{"compound": "rock-salt TmTe", "system": "4f states included as valence states", "method": "PBEsol+U", "magnetic moment per atom [μ_B/atom]": 0.5}
{"compound": "Cs₂HgSn₃Se₈", "space_group": "P2₁2₁2₁, no. 19", "observed": "band gap = 1.96 eV (orthorhombic)", "method": "r2SCAN+rVV10", "theoretical Eg (direct) [eV]": 1.40}
{"compound": "cementite (Fe3C)", "space_group": "Pnma", "observed": "formation enthalpy = 21 kJ/mol, or 0.0544 eV/atom (298 K)", "method": "MS2", "enthalpy of formation [eV atom⁻¹]": 0.2}
{"compound": "TiBr2", "space_group": "P-3m1", "method": "SCAN", "remark": "in its own antiferromagnetic order", "magnetic moment per atom [μ_B/atom]": 0.0}
{"compound": "CoSb₃", "space_group": "Im3̄, no. 204", "observed": "highest zone-centre phonon = 275 cm⁻¹ (infrared reflectivity)", "method": "PBE", "remark": "without LO-TO splitting", "highest-frequency Γ mode without LO–TO splitting [cm-1]": 258}
{"compound": "BaSn₂S₅", "space_group": "Pccn, no. 56", "system": "structure relaxed with r2SCAN+rVV10", "observed": "BaSn2S5 (orthorhombic): band gap = 2.35 eV (single crystal, approximate value)", "method": "G₀W₀@HSE06", "theoretical E_gap [eV]": 2.9}
{"compound": "B2 TlCl", "system": "structure relaxed with r2SCAN+rVV10", "observed": "electronic permittivity = 5.1 (table mostly at 300 K)", "method": "HSE06", "remark": "on the structure from r²SCAN+rVV10", "high-frequency dielectric constant": 4.96}
{"compound": "half-Heusler ZrCoSb", "method": "PBE+U", "cell volume per atom [Å³/atom]": 19}
{"compound": "braunite Mn₇SiO₁₂", "method": "rVV10", "magnetic moment per atom [μ_B/atom]": 0.0}
{"compound": "Sr2YNbO6", "space_group": "P21/c", "method": "HSEsol", "enthalpy of formation [eV atom⁻¹]": -3.3}
{"compound": "CdCl₂", "space_group": "R3̄m, no. 166", "observed": "band gap = 6.4 eV (single crystal, near-normal-incidence reflectance)", "method": "HSEsol", "theoretical Eg (direct) [eV]": 5.11}
{"compound": "cubic Sc₂O₃", "space_group": "Ia3̄, no. 206", "method": "HSE06+D3", "elastic stiffness coefficient c33 [GPa]": 301, "elastic stiffness coefficient c44 [GPa]": 97.9, "elastic stiffness coefficient c66 [GPa]": 97.9}
{"compound": "YNi₂B₂C", "space_group": "I4/mmm, no. 139", "method": "HSE06+D3", "magnetic moment per atom [μ_B/atom]": 0.0}
{"compound": "pyrochlore Sn₂Ta₂O₇", "system": "at the r2SCAN geometry", "method": "G₀W₀@r2SCAN", "theoretical E_gap [eV]": 2.7}
{"compound": "ε-TeI₄", "observed": "TeI4 (phase not stated): formation enthalpy = -0.0744 eV/atom (298.15 K, heat of solution)", "method": "PBEsol", "enthalpy of formation [eV atom⁻¹]": -0.1}
{"compound": "hübnerite (MnWO₄)", "observed": "ordered moment = 4.6 μB (for Mn, at a low temperature, by neutron powder diffraction, on a polycrystal)", "method": "vdW-DF2", "spin moment of manganese [μ_B]": 4.00}